Calculated properties

Experiment gives Gd2CCl2 (P-3m1) a volume of 23.20 Å³/atom (diffraction). We ran LDA+U on 1T-Gd2CCl2 (space group P-3m1) and found that its cell volume per atom is 21 Å^3/atom.

We ran MACE-MPA-0 (machine-learned potential) on SrVSb2 (space group R-3m) (remark: doubtful: it relaxed to a cell whose proportions differ from the given one's by over 8%) and found that its cell volume per atom is 28 Å^3/atom.

Measurements on InSc3N (Pm-3m) find a volume of 17.60 Å³/atom (diffraction). We ran PET-OMat-S (machine-learned potential) on antiperovskite InSc3N and found that its cell volume per atom is 18 Å^3/atom.

We ran PBEsol on IrSc6TeSe (space group P-62c) and found that its cell volume per atom is 20 Å^3/atom.

We ran rigid-ion Morse (force field) on Ba3ZrTi2O9 (space group Amm2) (at 6 GPa) and found that its cell volume per atom is 13 Å^3/atom.

We ran PBEsol on Sr2BiI (space group R-3m) (P2/m order with 50% unlike pairs) and found that its cell volume per atom is 39 Å^3/atom.

We ran PBEsol on InNi3Ag (space group P-1) and found that its cell volume per atom is 14 Å^3/atom.

We ran PBEsol on Nb4GaC2 (space group R-3m) (-1% uniaxial strain along [11-20]) and found that its cell volume per atom is 14 Å^3/atom.